| compound | symmetry | system | measured | functional | remark | result |
|---|---|---|---|---|---|---|
| calcium magnesium nitride | P-3m1 | start: r²SCAN | band gap 3.25 eV (powder, optical reflectance) | G0W0 from r2SCAN | - | lowest direct QP gap from one-shot GW starting from r2SCAN 3.79 eV; energy of the minimum direct gap above Eg in r²SCAN-based G₀W₀ 0.00 eV |
| Li3Zr3TiNi4In3Pb | Cm | temperature: 300, bands: hse06, carriers: electrons, doping: 19 | - | r2SCAN's bands fitted to HSE06's (with spin-orbit coupling) | - | E_CBM − E_VBM of the bands used (HSE06+SOC) 0.65 eV |
| osarsite (OsAsS) | P2_1/c | (10-1) surface | - | r2SCAN | - | surface energy per unit area 1.7 J m-2 |
| LaSbSiO6 | P2_1/m | - | - | HSE06 | - | calculated minimum vertical gap between the valence and conduction bands 4.59 eV |
| MgZnSe2 | P-4m2 | - | - | r2SCAN+rVV10 | - | aa component of the lattice thermal conductivity tensor at room temperature (BTE with r2SCAN force constants) 15.88 W/(m·K); component of the lattice thermal conductivity tensor along b at room temperature (DFT-r2SCAN, BTE) 15.88 W/(m·K); r2SCAN BTE lattice thermal conductivity along c at room temperature 13.99 W/(m·K); Λ50 at room temperature (phonon BTE, r2SCAN) 104.1 nm; average LTC at room temperature excluding isotope scattering, from r2SCAN Boltzmann transport calculations 16.21 W/(m·K); r2SCAN BTE 4ph share of heat-carrying phonon scattering at room temperature 18.0 % |
| Cu2Be13Te14(011) slab | Pm | - | - | r2SCAN+rVV10 | - | surface energy per unit area 0.6 J m-2 |
| CaGa2Al2Ti5N10 | P3m1 | spin-orbit: if heavy | - | r2SCAN | - | logarithmic average phonon frequency ω_log in r2SCAN, including any spin-orbit correction 25.8 meV; clean-limit London penetration depth (r2SCAN, with any spin-orbit correction) 92 nm; ξ_clean (r²SCAN, incl. spin-orbit coupling correction, if any) 13 nm; relative spread of the superconducting gap over the Fermi surface (r2SCAN, with any SOC correction) 26 %; product λ⟨ω²⟩ of EPC constant and mean square phonon frequency in r2SCAN, with any SOC correction 1275 meV² |
| orthorhombic lutetium tungstate | - | - | - | r2SCAN | without LO-TO splitting | maximum zone-center phonon frequency (no LO-TO splitting) 1023 cm-1 |